Calculated properties

trigonal MoSeTe (#164), 2D sheet, 2L
functional: r2SCAN+D3(BJ)
remark: doubtful
reciprocal of the direction-averaged inverse hole effective mass: 0.701 m_e

TaNbC (P3m1), (11-20) surface, 6.2 Å film
functional: GGA-PBEsol
electron work function: 3.55 eV

Zr3ScB2C4 (Amm2)
functional: r²SCAN
computed E_gap: 0.00 eV

YScInN3, (010) film, about 7 Å thick (on the ordered crystal's own axes), with Bi for the outermost Y
functional: GGA-PBE
electron affinity (EA): 3.04 eV

orthorhombic Al₄PAs₃ (#25), lead-on-aluminum substitution (Pb_Al) (next to 4 As), 6.25% Pb-doped
functional: GGA-PBEsol
remark: doubtful: the moment doesn't fit the electron count, so bands are partly filled on this k-mesh
computed largest energy gap near the Fermi level: 0.826 eV
computed E_LUMO − E_HOMO: 0.000 eV

diamond cubic Si (Fd-3m)
functional: r²SCAN
bulk modulus: 96 GPa
measured: bulk modulus 99 GPa (experimental reference value)

(001) orthorhombic LuAgSe₂ surface (#19), d_slab = 20.1 Å
functional: HSE06@PBE
ionization potential: 6.37 eV

monoclinic YNbO₄ (yttrium niobate) (#13), (001) surface plane, d_slab = 10.6 Å
functional: PBE0@PBE
computed E_g (direct): 6.250 eV
measured: bulk YNbO4 (monoclinic fergusonite, C2/c): band gap 4.55 eV (powder, UV-vis diffuse reflectance)